| Crystal | Symmetry | System | Theory | Theoretical smallest direct gap [eV] | observed |
|---|---|---|---|---|---|
| rock-salt strontia | - | - | PBEsol+D3(BJ) | 3.232 | smallest direct gap = 5.79 eV (NaCl type, single crystal, 2 K, direct gap at X point) |
| layered LiCoO2 | R-3m | - | PBE | 1.059 | - |
| ordered Sc₀.₅In₀.₅N | R3̄m | - | PBE | 2.580 | - |
| fluorite-type barium chloride | - | at 2 GPa | GW (G0W0@PBE) | 8.087 | - |
| KTaO3 | Pm-3m | -1.2% biaxial strain in the (001) plane | RPBE | 2.942 | unstrained KTaO3 (Pm-3m): smallest direct gap = 4.15 eV (295 K, spectroscopic ellipsometry) |
| Nowotny–Juza lithium zinc arsenide | - | - | GW (G0W0@PBE) | 1.444 | band gap = 1.51 eV (300 K, optical absorption edge) |
| LuScInN₃ | I4mm | - | HSEsol | 1.517 | - |
| carbon | Fd3̄m | - | GW (G0W0@PBEsol) | 7.346 | smallest direct gap = 7.3 eV (ultraviolet reflectance with Kramers-Kronig analysis) |